Ag12GaAl6 (space group R-3) was studied in r²SCAN, where its average volume per atom equals 16.5 Å³/atom.
Within r²SCAN, hexagonal Hf3Ti2Ir3 (space group P6_3/mcm) is found to have a first-neighbor distance r(Ti–Ti) of 2.62 Å, a d_NN(Ti–Ir) of 2.72 Å and a d_NN(Hf–Ir) of 2.76 Å.
Within r²SCAN, Sr2Y3Sn4 (space group P21/c) is found to have a Fermi-level density of states of 0.24 per eV per atom.
Within r2SCAN+rVV10, C16H14 (space group P21) is found to have an electron m* (∥ b) of 1.4 m_0 and an effective mass of electrons along the crystallographic a axis of 2.8 m_0.
hP6-WB2 was studied in r²SCAN, where its imaginary part of the interband dielectric function at 0.5 eV equals 39, its imaginary part of the interband dielectric function at 0.75 eV equals 23, its imaginary part of the interband dielectric function at 1 eV equals 22, its imaginary part of the interband dielectric function at 1.25 eV equals 21, its imaginary part of the interband dielectric function at 1.5 eV equals 22 and its imaginary part of the interband dielectric function at 2 eV equals 28.
orthorhombic MgZrO3 (space group Pnma) was studied in r²SCAN, where its average Bader charge of Mg equals 1.76 e, its average Bader charge of Zr equals 2.68 e and its average Bader charge of O equals -1.48 e.
trigonal Ni3P2Se8 (space group P-3m1) was studied in r2SCAN+rVV10 shifted to the HSE06 gap, where its n_⊥c (λ = 589 nm) equals 3.81 and its n (E ∥ c, λ = 589 nm) equals 3.99.
tetragonal MgRhPt2B (space group P4/mmm) was studied in r²SCAN, where its main component V_zz of the EFG tensor at Mg equals 0.18 ×10²¹ V/m², its magnesium electric field gradient (EFG) asymmetry parameter equals 0.00, its size of the Mg NMR quadrupolar coupling C_Q equals 0.853 MHz, its highest Mg NQR frequency equals 0.256 MHz, its main component V_zz of the EFG tensor at Rh equals 1.41 ×10²¹ V/m² and its rhodium electric field gradient (EFG) asymmetry parameter equals 0.00.
tetragonal Y5Au4Al (space group P4/mmm) was studied in r²SCAN, where its imaginary part of the interband dielectric function at 3 eV equals 8.6 and its imaginary part of the interband dielectric function at 5 eV equals 5.7.
trigonal LaY(PO4)2 (space group P-3m1) was studied in r2SCAN shifted to the HSE06 gap, where its n_⊥c (λ = 589 nm) equals 1.68 and its n (E ∥ c, λ = 589 nm) equals 1.73.
Experiment gives KI (Fm-3m) an electronic permittivity of 2.7. Experiment gives KI (phase not stated) a refractive index of 1.67 (single crystal, at 589 nm, cubic). Within r2SCAN shifted to the HSE06 gap + SOC, CsCl-type KI is found to have a static refractive index n(0) of 1.82, an electronic part of the relative permittivity (ε_el) of 3.32, a refractive index at 589 nm of 1.87, a constringence of 26, a direct optical absorption onset E_onset at 1 μm⁻¹ of 4.67 eV and a calculated offset of the absorption onset above the band gap of 0.31 eV.
Within r²SCAN, orthorhombic MnCo5 (space group Cmmm) is found to have an optical reflectivity R at 450 nm of 57 %, an optical reflectivity R at 550 nm of 57 %, an optical reflectivity R at 633 nm of 53 % and an optical reflectivity R at 650 nm of 53 %.
Within r2SCAN+rVV10, triclinic Bi2N2Se3 (space group P-1) is found to have a size of the N NMR quadrupolar coupling C_Q of 5.49 MHz and a highest N NQR frequency of 4.21 MHz.
Within r²SCAN, hexagonal Sc2Co3Sn (space group P6_3/mmc) is found to have an optical reflectivity R at 450 nm of 53 %, an optical reflectivity R at 550 nm of 53 %, an optical reflectivity R at 633 nm of 59 % and an optical reflectivity R at 650 nm of 58 %.
monoclinic Na2CoPt2O6 (space group C2/m) was studied in r2SCAN+U, where its m_e* equals 1.70 m_0.
Within r²SCAN, hexagonal PtZnIn (space group P-62m) is found to have a real part of the dielectric function at 633 nm of -22 and an imaginary part of the dielectric constant at a wavelength of 633 nm of 16.
Ga3O3N (space group Pm) was studied in r²SCAN, where its nitrogen 2p occupation number per atom equals 4.4 and its VBM-referenced center of mass of the occupied N 2p partial DOS equals -2.02 eV.
Within r2SCAN+rVV10, RbSmSe2 (space group R-3m) is found to have a m_e* of 0.52 m_0.
Within r²SCAN, cubic V3AuC (space group Pm-3m) is found to have an orbital-resolved DOS at E_F for V 3d (eV⁻¹ per V atom) of 0.46, an orbital-resolved DOS at E_F for Au 5d (eV⁻¹ per Au atom) of 0.063 and an orbital-resolved DOS at E_F for C 2p (eV⁻¹ per C atom) of 0.017.
Within r²SCAN, monoclinic Zr8Te2S (space group C2/m) is found to have a d_NN(Zr–S) of 2.57 Å, a first-neighbor distance r(Zr–Zr) of 2.87 Å and a d_NN(Zr–Te) of 2.92 Å.
Within r2SCAN+rVV10 shifted to the HSE06 gap, CoAl2Se4 (space group R-3m) is found to have a static refractive index n(0) of 2.47, an electronic part of the relative permittivity (ε_el) of 6.11, a refractive index at 589 nm of 2.67, an optical birefringence (λ → ∞) of 0.044, a double refraction for 589 nm light of 0.107 and a direct optical absorption onset E_onset at 1 μm⁻¹ of 2.36 eV.
rhombohedral Rh3PtZn4 (space group R-3m) was studied in r²SCAN, where its d_NN(Rh–Zn) equals 2.57 Å and its d_NN(Pt–Zn) equals 2.60 Å.
Within r²SCAN, La3Os (space group Pnma) is found to have an imaginary part of the interband dielectric function at 0.5 eV of 95, an imaginary part of the interband dielectric function at 0.75 eV of 57, an imaginary part of the interband dielectric function at 1 eV of 43, an imaginary part of the interband dielectric function at 1.25 eV of 34, an imaginary part of the interband dielectric function at 1.5 eV of 26 and an imaginary part of the interband dielectric function at 2 eV of 21.
Within r2SCAN+rVV10, tetragonal La4AsS3 (space group I4/mmm) is found to have an imaginary part of the interband dielectric function at 3 eV of 3.6 and an imaginary part of the interband dielectric function at 5 eV of 5.0.
Within r²SCAN, monoclinic Na4ZnTeO6 (space group C2) is found to have a formation energy per atom of -1.70 eV atom⁻¹.
tetragonal YbFeO4 (space group I4_1/amd) was studied in r2SCAN+U, where its formation energy per atom equals -1.98 eV atom⁻¹.
Within r2SCAN + SOC, monoclinic K2MnF5·H2O (space group P2_1/m) is found to have a magnetocrystalline anisotropy energy per unit volume of 0.62 MJ/m³ and an E_MCA of 0.57 meV per magnetic atom.
Within r²SCAN, cubic Sc6Al2N (space group Fm-3m) is found to have an optical reflectivity R at 450 nm of 53 %, an optical reflectivity R at 550 nm of 46 %, an optical reflectivity R at 633 nm of 55 % and an optical reflectivity R at 650 nm of 59 %.
Within r²SCAN, orthorhombic AgBi2ScS5 (space group Cmc2_1) is found to have a silver 4d occupation number per atom of 9.8, a VBM-referenced center of mass of the occupied Ag 4d partial DOS of -3.32 eV, a bismuth 6s occupation number per atom of 1.9, a VBM-referenced center of mass of the occupied Bi 6s partial DOS of -10.56 eV, a bismuth 6p occupation number per atom of 2.2 and a scandium 3d occupation number per atom of 1.6.
Cs2Rb3PuO6 (space group C2/m) was studied in r²SCAN, where its calculated E_g^dir equals 2.36 eV and its calculated band gap including spin-orbit coupling equals 1.77 eV.
cubic VMnFe6 (space group Pm-3) was studied in r²SCAN, where its Fermi-level density of states equals 0.57 per eV per atom.
Within r²SCAN, BaTaVO6 (space group P3) is found to have a pressure coefficient of the band gap dE_g/dP of -9.3 meV/GPa, a calculated hydrostatic deformation potential of the gap (dE_g/dlnV) of 0.77 eV, a calculated logarithmic volume derivative of the minimum direct bandgap of 0.65 eV and a K of 83.0 GPa.